DFT results

Formula	Symmetry	Case	Method	Remark	Result	measured
Pd3Sn	P63/mmc, no. 194	-	DFT (PBEsol)	-	density of states within about 0.2 eV of the Fermi level 0.342 states/eV per atom	-
CaPdGa2Ge	I4mm	-	hybrid DFT (HSE06)	-	density of states within about 0.2 eV of the Fermi level 0.219 states/eV per atom	-
A15 V3Rh	-	-	OFR2	doubtful	density of states within about 0.2 eV of the Fermi level 0.740 states/eV per atom	-
C18H10Cl2O2S2	P-1, no. 2	at a pressure of 4.5 GPa	rVV10	doubtful: the cell isn't fully relaxed	volume 9.3 Å³/atom	C18H10Cl2O2S2 (P-1) at ambient pressure: volume 11.20 Å³/atom (130 K, diffraction)